First-principles data

## MgCdZn₂Se₄ (Cm)
LDA results
V/N: 24.2 Å³ per atom

## delta-Al₃Ni₂(0001) slab (P3̄m1), film thickness 14.7 Å
WC results
remark: doubtful: it includes the strain energy of another functional's geometry
E_surf: 1.85 J m-2

## In₄AlP₃Sb₂ (Cm), Sn dopant on a Sb site (Sn(Sb)) (next to 3 Al and 1 In), substituted fraction x = 1/6
PBE results
remark: doubtful: it includes the strain energy of another functional's geometry
substitution energy: 1.06 eV

## SbAsN₂, freestanding sheet
HSE06 results
E_vac − E_VBM: 5.49 eV

## Sr₂TiNbO₆ (Fm3̄m)
r2SCAN results
remark: doubtful: it includes the strain energy of another functional's geometry
energy of mixing ΔE_mix (reference states: SrNbO₃ and SrTiO₃, both in space group Pm3̄m): -24.38 meV atom⁻¹

## La5Sb3 (P63/mcm), Pb substituting for Sb, 1 in 12
PET-OMAD-S (machine-learned potential) results
substitution energy: 1.11 eV

## Sb₂SeTe₂ (Pm), freestanding sheet, 1-layer-thick film
PBE+D3(BJ) results
remark: doubtful
E_vac − E_VBM: 5.09 eV

## zinc telluride (ZnTe), (110) surface plane, film thickness 10.6 Å
r2SCAN results
E_vac − E_VBM: 5.30 eV
experiment: ionisation energy 5.75 eV ((110) face)